First-principles data

We ran DFT (LDA) on elemental iron (Im3̄m, cubic) (bcc starting configuration) and found that its atomic volume is 10 Å³ per atom. Measurements on it find a volume of 11.64 Å³/atom (10 K, diffraction).
We ran PET-MAD-S 1.6 (machine-learned potential) on Ga₃Al₂As₄Sb (R3m, rhombohedral) and found that its G_Hill is 37.13 GPa and its Hill Young's modulus EH is 92.66 GPa.
We ran DFT (LDA) on antiperovskite Fe₃ZnC and found that its net magnetization is 0.8 Bohr magnetons per atom.
We ran PET-MAD-S 1.6 (machine-learned potential) on PIN (P4/mmm, tetragonal) and found that its softest optical mode frequency at q = 0 (negative if unstable) is -223.7 cm⁻¹.